DFT results

Within HSE06@PBE, defect stannite zinc indium selenide is found to have a calculated bandgap of 1.6 eV. Experiment gives ZnIn2Se4 (I-42m) a band gap of 1.82 eV (film, 293 K, optical absorption).
Within PBEsol, a slab cut parallel to the (001) plane of zinc metastannate (ZnSnO3) (thickness of about 12 Å, with substitution of the outermost O by Se) is found to have a calculated bandgap of 0.0 eV.